L12 Fe3Pt [Pm-3m], -2% uniaxial strain along [001] by PBE -> near-Fermi-level density of states (DOS, window half-width ≈ 0.2 eV) 1.123 states/eV per atom, DOS spin polarization near EF -40.56 %, maximum spin magnetic moment on a single atom 2.609 μB [lab value: unstrained Fe3Pt (Pm-3m): ordered moment 2.7 μB (for Fe)]
Cr₂CoPb [No. 225], in the Cr₂CoGa lattice by PBE (remark: doubtful) -> near-Fermi-level density of states (DOS, window half-width ≈ 0.2 eV) 1.226 states/eV per atom, DOS spin polarization near EF 41.22 %, maximum spin magnetic moment on a single atom 2.364 μB
RuCoNiSi₆ [No. 44], -1% (001) biaxial strain by PBE -> near-Fermi-level density of states (DOS, window half-width ≈ 0.2 eV) 0.366 states/eV per atom, total energy per atom referenced to zero strain 2.236 meV per atom, average in-plane stress (tensile positive) -2.556 GPa
Co2PtPd [Cmmm] by PBEsol -> near-Fermi-level density of states (DOS, window half-width ≈ 0.2 eV) 1.227 states/eV per atom, average electron speed at the Fermi level 3.062 10⁵ m/s, DOS spin polarization near EF -71.21 %, maximum spin magnetic moment on a single atom 2.002 μB
TaSiC₂ [No. 186], in the TiSiC₂ lattice by PBEsol -> near-Fermi-level density of states (DOS, window half-width ≈ 0.2 eV) 0.310 states/eV per atom
Nb3Mo3PtAl [Pmm2], -0.75% biaxial strain in the (100) plane by PBEsol -> near-Fermi-level density of states (DOS, window half-width ≈ 0.2 eV) 1.110 states/eV per atom, total energy per atom referenced to zero strain 3.023 meV per atom, average in-plane stress (tensile positive) -3.594 GPa
Ta₄GeC₃ [No. 215] by PBEsol -> near-Fermi-level density of states (DOS, window half-width ≈ 0.2 eV) 0.370 states/eV per atom
Mn2CoNi5 [Pmmm] by PBE -> near-Fermi-level density of states (DOS, window half-width ≈ 0.2 eV) 1.100 states/eV per atom, DOS spin polarization near EF 19.89 %, maximum spin magnetic moment on a single atom 2.847 μB
HfZrNb₄ [No. 216] by r2SCAN -> near-Fermi-level density of states (DOS, window half-width ≈ 0.2 eV) 1.692 states/eV per atom
HfVSi₂ [No. 31] by PBEsol -> near-Fermi-level density of states (DOS, window half-width ≈ 0.2 eV) 0.623 states/eV per atom
AlV [No. 187] by r2SCAN -> near-Fermi-level density of states (DOS, window half-width ≈ 0.2 eV) 0.551 states/eV per atom
RhPt₂Ni [No. 156], in the CoPt₂Ni lattice by LAK -> near-Fermi-level density of states (DOS, window half-width ≈ 0.2 eV) 0.768 states/eV per atom, average electron speed at the Fermi level 4.517 10⁵ m/s, DOS spin polarization near EF -43.85 %, maximum spin magnetic moment on a single atom 1.185 μB
TaNb3N4 [Imm2] by r2SCAN -> near-Fermi-level density of states (DOS, window half-width ≈ 0.2 eV) 0.062 states/eV per atom
PbBiInTe₄ [No. 119] by PBEsol (remark: doubtful) -> near-Fermi-level density of states (DOS, window half-width ≈ 0.2 eV) 0.287 states/eV per atom
LiZnH₂ [No. 123] by LDA -> near-Fermi-level density of states (DOS, window half-width ≈ 0.2 eV) 0.157 states/eV per atom, average electron speed at the Fermi level 9.181 10⁵ m/s
fluorite-type CoSi2 [Fm-3m], -1.6% biaxial strain in the (001) plane by r2SCAN -> near-Fermi-level density of states (DOS, window half-width ≈ 0.2 eV) 0.319 states/eV per atom, average electron speed at the Fermi level 7.838 10⁵ m/s, total energy per atom referenced to zero strain 4.195 meV per atom, average in-plane stress (tensile positive) -3.454 GPa
rocksalt cadmium(II) telluride [No. 225], in the HgTe lattice by PW91 -> near-Fermi-level density of states (DOS, window half-width ≈ 0.2 eV) 0.451 states/eV per atom, average electron speed at the Fermi level 5.257 10⁵ m/s
B2 CoFe [No. 221] by revTPSS -> near-Fermi-level density of states (DOS, window half-width ≈ 0.2 eV) 0.624 states/eV per atom, DOS spin polarization near EF -53.55 %, maximum spin magnetic moment on a single atom 2.768 μB [lab value: ordered moment 3.05 μB (ordered CsCl type, for Fe, approximate)]
Ag2CuIn3Sn2 [Pm] by LAK -> near-Fermi-level density of states (DOS, window half-width ≈ 0.2 eV) 0.383 states/eV per atom
rock-salt InN [Fm-3m] by revTPSS -> near-Fermi-level density of states (DOS, window half-width ≈ 0.2 eV) 0.050 states/eV per atom
hexagonal barium vanadium trisulfide [No. 194] by vdW-DF-cx -> near-Fermi-level density of states (DOS, window half-width ≈ 0.2 eV) 0.677 states/eV per atom, DOS spin polarization near EF 81.93 %, maximum spin magnetic moment on a single atom 0.781 μB
Ni₂InSb [No. 4], P = 16 GPa by PBE -> near-Fermi-level density of states (DOS, window half-width ≈ 0.2 eV) 0.414 states/eV per atom
gallium monophosphide [No. 123] by PBEsol -> near-Fermi-level density of states (DOS, window half-width ≈ 0.2 eV) 0.483 states/eV per atom, average electron speed at the Fermi level 11.74 10⁵ m/s
Sr2CuTeO6 [Fm-3m] by PBEsol (remark: doubtful: a missing or small moment may come from starting with too little spin, or none) -> near-Fermi-level density of states (DOS, window half-width ≈ 0.2 eV) 0.322 states/eV per atom